DFT results

r2SCAN0 run on orthorhombic CaH8Mg3 (Immm, no. 71), P = 6 GPa finished: theoretical Eg (direct) = 5.496 eV
B3LYP run on monoclinic Ga4N6ScY (Cm, no. 8), +0.8% biaxial strain parallel to (100) finished: theoretical Eg (direct) = 4.353 eV
DFT-LDA run on CaTi2GeO6 (Fm-3m), on the lattice of CaTi2SnO6 finished: theoretical Eg (direct) = 1.797 eV
HSE03 run on cubic GeTi (F-43m, no. 216) finished: theoretical Eg (direct) = 0.516 eV
revPBE run on ordered Sn0.5Ge0.5Se2, sheet finished: theoretical Eg (direct) = 0.467 eV
HSE06@PBE run on rhombohedral AlO6Y3 (R3, no. 146), uniaxial strain ε = -1.2% along [11-20] finished: theoretical Eg (direct) = 6.554 eV
revPBE run on rhombohedral As3Ga7P4 (R3, no. 146), +1% biaxial strain parallel to (0001) finished: theoretical Eg (direct) = 1.171 eV
PW91+SOC run on rocksalt BaTe finished: theoretical Eg (direct) = 1.741 eV
PBE+D3 run on tetragonal ordered GaP0.5As0.25Sb0.25 (I-4, no. 82), +1.6% biaxial strain parallel to (110) finished: theoretical Eg (direct) = 0.588 eV
HSE06@PBE run on CsLiPb2Cl6 (P4/mmm), at 6 GPa finished: theoretical Eg (direct) = 2.976 eV
LAK run on orthorhombic S6SeZn7 (Imm2, no. 44) finished: theoretical Eg (direct) = 2.870 eV
HSE06@PBE run on HfSi2N4 (Pm) finished: theoretical Eg (direct) = 3.794 eV
DFT (PBEsol) run on Ag2InGaS4 (I-4) finished: theoretical Eg (direct) = 0.499 eV
PBE0@PBE run on rhombohedral Ba2BiO6Ta (R-3, no. 148), +3% (10-10) biaxial strain, out-of-plane dimension fixed finished: theoretical Eg (direct) = 4.414 eV; vs measured: Ba2BiO6Ta (R-3): band gap 3.2 eV (film, 40 nm, optical absorption)
PBE+D4 run on rock-salt RbCl (Fm-3m) finished: theoretical Eg (direct) = 4.888 eV; vs measured: band gap 8.2 eV (NaCl type)
PBE0 run on trigonal SSeW (P-3m1, no. 164), uniaxial strain ε = -1.2% along [1-100] finished: theoretical Eg (direct) = 3.092 eV; vs measured: SSeW (alloy, P63/mmc): optical gap 1.77 eV (1 layer, micro-photoluminescence peak)